| formula | symmetry | case | measured | functional | result |
|---|---|---|---|---|---|
| Cu$_{3}$Sc | Pmmn, orthorhombic | start: r²SCAN | - | G0W0@r²SCAN | inelastic lifetime τ of 2 eV electrons in the G0W0 approximation 7.2 fs; G0W0 electron inelastic mean free path at 2 eV 1.9 nm; G0W0 hole lifetime at 2 eV 13.0 fs; hot-hole inelastic mean free path λ$_{h}$ at 2 eV from one-shot GW 2.2 nm; G0W0 electron inelastic mean free path at 5 eV 0.54 nm |
| neodymium antimonide | P4/mmm, tetragonal | spin polarization neglected | NdSb (Fm-3m): volume = 31.82 Å³/atom (diffraction) | r2SCAN | V/N 29 Å3/atom |